DFT results

Crystal  Symmetry  System  measured  Theory  Remark  Result
AlAs  -  Ge incorporated on the As sublattice (Ge_{As}), 1 of 27 replaced  -  LDA  doubtful  total magnetic moment per cell 0.238 Bohr magnetons; maximum local spin moment 0.069 Bohr magnetons
orthorhombic Ru5Pt  Pmmn, no. 59  -  -  optB88-vdW  -  electronic DOS in a window of about ±0.4 eV centered on the Fermi energy 0.956 states/eV per atom
CSi7  Amm2  P substituting for C, 1 in 4  -  GFN1-xTB (tight binding)  -  electronic DOS in a window of about ±0.4 eV centered on the Fermi energy 0.145 states/eV per atom
scheelite-type PbMoO4  -  (001) slab, 12.0 Å thick film  -  PBEsol  -  nearest-neighbor distance averaged over all atoms 1.895 Å; film thickness (nucleus to nucleus) 10.72 Å; minimum distance between any two atoms 1.736 Å
AgIr  P4/mmm  -  -  LDA  -  electronic DOS in a window of about ±0.4 eV centered on the Fermi energy 1.337 states/eV per atom
orthorhombic In2Ga2As3Sb  Amm2, no. 38  -  -  PBEsol  -  average volume per atom 26.9 Å^3/atom
orthorhombic AlNbO4  Cmc21, no. 36  -  -  PBE  doubtful  harmonic mean of the directional hole effective masses 1.529 m₀
orthorhombic PtPdSi2  Pmn21, no. 31  (100) slab, 5.3 Å thick film  -  PBE  doubtful: it includes the strain energy of another functional's geometry  surface energy 1.55 J/m²
rhombohedral Al6WO12  R-3, no. 148  -  -  r2SCAN  -  a 8.607 Å; c 8.039 Å; density 5.194 g/cm3; nearest-neighbor distance averaged over all atoms 1.868 Å; Al–neighbour distance averaged over the 6 closest atoms 1.935 Å
rhombohedral ScGaO3  R3c, no. 161  (11-20) slab, 10.5 Å thick film  -  PBE  -  theoretical lowest direct bandgap 2.664 eV
SnSSe  -  As substituting for Se in a sheet, 14.3% As  -  PW91  doubtful  workfunction 6.00 eV
galena (PbS)  Fm-3m  (110) surface, 6.4 Å film  PbS (Fm-3m): work function 4.8 eV  WC  -  workfunction 4.17 eV
trigonal MgBrI  P3m1, no. 156  2D sheet, 3-layer  -  HSE06@PBE  doubtful  valence band maximum below the vacuum level 6.78 eV
calcite-type GaBO3  -  neutral interstitial H (H_{i}), 40 atoms per supercell, pure elements as reference  -  PET-OMat-S (machine-learned potential)  -  formation energy E_f 1.19 eV
rhombohedral InGaPAs  R3m, no. 160  (11-20) slab, 8.3 Å thick film  -  HSE06  -  theoretical lowest direct bandgap 1.864 eV
tetragonal TiVC2  P4/mmm, no. 123  -  -  PBEsol  -  formation energy per atom -0.72 eV atom⁻¹
VTiCN  R3m  -  -  MACE-MPA-0 (machine-learned potential)  -  average volume per atom 9.3 Å^3/atom
hexagonal Fe2SeTe  P-6m2, no. 187  (11-20) slab, 8.0 Å thick film  -  PBE  -  net magnetization 1.65 μB/atom
MgZn2O3  P3m1  neutral Zn-on-Mg antisite (site 1 of 2), 36-atom cell  -  PBEsol  -  average nearest-neighbor outward relaxation at the defect site 0.009 Å; max. displacement of host atoms 0.021 Å
VTaC2  P4/mmm  -  -  PBE  -  bulk modulus K 308 GPa
tetragonal LaNiBP  P4/nmm, no. 129  (100) slab, 8.1 Å thick film  -  PBE  -  electronic DOS in a window of about ±0.2 eV centered on the Fermi energy 0.421 states/eV per atom
rhombohedral Al2O3  R3m, no. 160  neutral Al interstitial (Al_{i}), supercell of 35 atoms, under aluminum-rich conditions  -  PBE  -  formation energy E_f 6.13 eV
monoclinic Ga3AlN4  Pm, no. 6  neutral vacant N site (Va_{N}) (site 3 of 4), 32-atom simulation cell  -  PBEsol  doubtful: the moment doesn't fit the electron count, so bands are partly filled on this k-mesh  total magnetic moment per cell 0.557 Bohr magnetons; maximum local spin moment 0.078 Bohr magnetons
ThCr2Si2-type LaCo2P2  -  -  ordered moment 0.4 μB (tetragonal, for Co)  r2SCAN  -  electronic DOS in a window of about ±0.2 eV centered on the Fermi energy 0.606 states/eV per atom; spin polarisation of the electronic states near the Fermi level 29.34 %; maximum local spin moment 0.581 Bohr magnetons
hexagonal HfS2  P63/mmc, no. 194  -  -  LDA  -  formation energy per atom -1.49 eV atom⁻¹
RbFe2As2  I4/mmm  (101) surface, 7.2 Å film  -  PBEsol  -  workfunction 3.77 eV
tetragonal CaNiGeH  P4/nmm, no. 129  (100) slab, 7.9 Å thick film  -  PBEsol  -  surface energy 1.06 J/m²
WTaO4  P-421m  -  -  optB88-vdW  -  electronic DOS in a window of about ±0.4 eV centered on the Fermi energy 0.370 states/eV per atom
wolframite-type ScTaO4  P2/c  -  -  r2SCAN+D3(BJ)  -  formation energy per atom -3.51 eV atom⁻¹
tetragonal HfZrCu  I4mm, no. 107  (100) slab, 4.7 Å thick film  -  PBEsol  -  electronic DOS in a window of about ±0.2 eV centered on the Fermi energy 1.382 states/eV per atom
ZnSiN2  P3m1  -  -  HSE06@PBE  -  theoretical lowest direct bandgap 2.047 eV
tetragonal WGeSi  I4mm, no. 107  Sb incorporated on the Si sublattice (Sb_{Si}), 1 of 9 replaced  -  PET-OMat-S (machine-learned potential)  -  energy of substitution 2.06 eV